Computed values

| Crystal | Symmetry | System | Theory | Remark | Result | experimental value |
|---|---|---|---|---|---|---|
| hcp aluminium | - | - | rev-vdW-DF2 | - | average DOS within approximately ±0.2 eV of the Fermi level 0.429 states/eV per atom; average band velocity magnitude at EF 14.82 10⁵ m/s | - |
| WReS4 | P-6m2 | - | LDA (VWN) | - | average DOS within approximately ±0.2 eV of the Fermi level 0.584 states/eV per atom | - |
| SbNiS3 | C2/m | at 4.5 GPa | LDA | - | average DOS within approximately ±0.2 eV of the Fermi level 0.470 states/eV per atom | - |
| NiCu3Al4 | Pmmm | - | PBEsol | doubtful: the k-mesh, or the interpolation on it, may be too coarse | average DOS within approximately ±0.2 eV of the Fermi level 0.214 states/eV per atom | - |
| Fe3Co2Ni | P-3m1 | - | PBEsol | - | average DOS within approximately ±0.2 eV of the Fermi level 1.219 states/eV per atom; spin polarization P close to the Fermi level -74.78 %; maximum spin magnetic moment on a single atom 2.687 μB | - |
| stannous telluride (SnTe) | Fm-3m | on the lattice of GeTe | revPBE | doubtful | average DOS within approximately ±0.2 eV of the Fermi level 0.116 states/eV per atom | - |
| CrReS6 | P4/m | - | PBE | - | average DOS within approximately ±0.2 eV of the Fermi level 0.452 states/eV per atom | - |
| Pd3AuSn2 | P-3m1 | +1% uniaxial strain along [1-100] | PBE | - | average DOS within approximately ±0.2 eV of the Fermi level 0.352 states/eV per atom | - |
| Ni6BSi2 | P-62m | +1% biaxial strain in the (0001) plane | PBE | - | average DOS within approximately ±0.2 eV of the Fermi level 0.468 states/eV per atom; strain energy Es 1.081 meV/atom; mean biaxial stress (tension positive) 1.647 GPa | - |
| NiFe | Pm-3m | - | rSCAN | - | average DOS within approximately ±0.2 eV of the Fermi level 1.302 states/eV per atom; average band velocity magnitude at EF 2.924 10⁵ m/s; spin polarization P close to the Fermi level -77.18 %; maximum spin magnetic moment on a single atom 3.116 μB | NiFe (alloy, Fm-3m): ordered moment = 2.6 μB (for Fe, neutron diffuse scattering) |
| palladium monoselenide (PdSe) | F-43m | - | LDA | - | average DOS within approximately ±0.2 eV of the Fermi level 0.907 states/eV per atom; average band velocity magnitude at EF 6.202 10⁵ m/s | - |
| Ta2AsP | Imm2 | -0.75% biaxial strain in the (001) plane | PBE+SOC | - | average DOS within approximately ±0.2 eV of the Fermi level 0.124 states/eV per atom | - |